Calculated properties

orthorhombic MnAl6 / PET-OMat-S (machine-learned potential) / E_form: -0.18 eV atom⁻¹ [observed: formation enthalpy -86.65 kJ/mol]
Zn2SeTe (Pmm2), Cl substituting for Se (site 2 of 2), 1 in 6 / GGA-PBEsol / ΔE_sub: 1.11 eV